Compound, Space group, Case, Method, Calculated energy gap [eV], experiment
orthorhombic Ag4AlAu, "Cmmm, #65", "(010) face, 12.5-Å-thick slab", DFT-HSE06, 0.00, -
tetragonal MoP (molybdenum phosphide), "I41md, #109", -, r2SCAN+SOC, 0.00, "MoP (P-6m2): band gap 0 eV (a metal, no gap)"